Simulation summary

According to DFT (r2SCAN), orthorhombic Ag₄Bi₂O₅ [Pnna] has a magnetic moment of 0.00 Bohr magnetons per atom.
At the DFT (r2SCAN) level, hexagonal ordered Hf₀.₅Ti₀.₅N [P6₃/mmc] shows a calculated density of 10.04 g/cm³, an energy above the convex hull of competing phases of 54 meV/atom, a cohesive energy of the solid of 7.06 eV/atom and a DOS at the Fermi level of 0.26 per eV per atom.
According to r2SCAN with the gap of HSE06, with independent particles, Bi5Ru2O12 [C2/m] has an imaginary refractive index k of the film at 365 nm of 0.67 and an optical constant n of the film at a wavelength of 365 nm of 2.50.
At the r2SCAN+rVV10 level, CuGeSiP3 [Cm] shows a bulk modulus B_0 of 100 GPa.
According to r2SCAN+rVV10, Ag2SiTe2S [Cmc21] has a r2SCAN energy gap over the average conduction-band effective mass of 4.05 eV/mₑ.
At the DFT (r2SCAN) level, orthorhombic Al₅Si [Cmmm] shows an average volume per atom of 15.5 Å³/atom.
According to DFT (r2SCAN), Cd2GeS4 [I-42m] has a magnetic moment of 0.00 Bohr magnetons per atom.
According to hybrid DFT (HSE06), tetragonal MgBeTe₂ [I4̄2d] has a highest principal lattice thermal conductivity at 300 K from the Peierls–Boltzmann equation with the HSE06 hybrid functional of 16.97 W/mK.
According to DFT (r2SCAN), orthorhombic Co₂FeO₄ [Imma] has a magnetic moment of 0.29 Bohr magnetons per atom. In the lab, Co2FeO4 (spinel, Fd-3m) shows a saturation moment per atom of 0.14 μB (0 K).
According to HSE06, on the structure from r2SCAN+U, of the electrons alone, at long wavelengths, cryolite-type Na₃TiF₆ has an optical anisotropy Δn of 0.007 and a refractive index n of 1.400. When it is measured, the refractive index is 1.387 (powder, at 589 nm, greatest principal value, optical microscopy).
According to r2SCAN+rVV10, tetragonal ordered Mg₀.₄Cd₀.₂Zn₀.₄Te [I4̄m2] (remark: without LO-TO splitting) has a highest optical phonon frequency at Γ of 300 1/cm.
According to r2SCAN+U, LiNiBO3 [C2/c] has an average volume per atom of 9.3 Å³/atom.